DFT results

When monoclinic nitrosonium hexafluorophosphate (space group Pc) is calculated with r2SCAN+rVV10, the volume is 11 Å³/atom.

In experiments on TiBa2Si2O8 (P4bm), the volume is 14.54 Å³/atom (diffraction). When tetragonal TiBa$_2$Si$_2$O$_8$ (space group P4bm) is calculated with r2SCAN, the volume is 15 Å³/atom.

We ran r2SCAN on trigonal Mo$_2$Ta (space group P$\bar{3}$m1) and found that its volume is 16 Å³/atom.

Experiment gives Ti3Cu (P4/mmm) a volume of 15.53 Å³/atom (diffraction). When Ti3Cu (space group P4/mmm) is calculated with r2SCAN, the volume is 16 Å³/atom.

When triclinic AgCu$_3$P$_8$ (space group P1) is calculated with r2SCAN, the volume is 17 Å³/atom.

We ran r2SCAN on triclinic Zr$_7$MgO$_{15}$ (space group P$\bar{1}$) and found that its volume is 12 Å³/atom.

When orthorhombic CaCd$_2$O$_6$ (space group Pbca) is calculated with r2SCAN0, the volume is 12 Å³/atom.

We ran r2SCAN on orthorhombic Cu$_3$Ni$_5$Mn$_2$Gd$_2$ (space group Cmc2$_1$) and found that its volume is 14 Å³/atom.

In experiments on MoGe2 (Pnma), the volume is 15.65 Å³/atom (diffraction). When MoGe2 (space group P6222) is calculated with r2SCAN, the volume is 15 Å³/atom.

When triclinic Ti$_5$O$_{12}$S (space group P$\bar{1}$) is calculated with HSE06, the volume is 12 Å³/atom.

When cubic ZnNi$_3$N (space group Pm$\bar{3}$m) is calculated with r2SCAN, the volume is 10 Å³/atom.

We ran r2SCAN on tetragonal Au$_2$MgSc (space group P4/mmm) and found that its volume is 18 Å³/atom.

When orthorhombic Sc$_2$Cu$_3$RbTe$_5$ (space group Cmcm) is calculated with r2SCAN, the volume is 26 Å³/atom.

When triclinic Mo$_2$LiNaO$_2$Br$_2$F$_8$ (space group P$\bar{1}$) is calculated with r2SCAN+rVV10, the volume is 16 Å³/atom.

We ran r2SCAN on cubic Al$_4$Rh$_3$Ru (space group Im$\bar{3}$m) and found that its volume is 13 Å³/atom.

As measured, Zr (P63/mmc) has a volume of 23.28 Å³/atom (diffraction). We ran r2SCAN on hexagonal close-packed zirconium and found that its volume is 24 Å³/atom.

When AgIn5S8 (space group F-43m) is calculated with r2SCAN+rVV10, the volume is 23 Å³/atom.

We ran HSE06 on cubic Ti$_5$Cu$_{12}$O$_{16}$ (space group I23) and found that its volume is 20 Å³/atom.

When trigonal ZnSi$_3$As$_2$ (space group P$\bar{3}$m1) is calculated with r2SCAN+rVV10, the volume is 21 Å³/atom.

When orthorhombic VCu$_3$O$_6$ (space group Cmc2$_1$) is calculated with r2SCAN+U, the volume is 13 Å³/atom.

We ran r2SCAN+rVV10 on Mg3As2Te2Se4 (space group R-3m) and found that its volume is 23 Å³/atom.

When hexagonal AlCu$_6$Si (space group P$\bar{6}$m2) is calculated with r2SCAN, the volume is 12 Å³/atom.

When CoSi3 (space group Im-3) is calculated with r2SCAN, the volume is 16 Å³/atom.

When triclinic Bi$_2$AgI$_7$ (space group P$\bar{1}$) is calculated with r2SCAN+rVV10, the volume is 40 Å³/atom.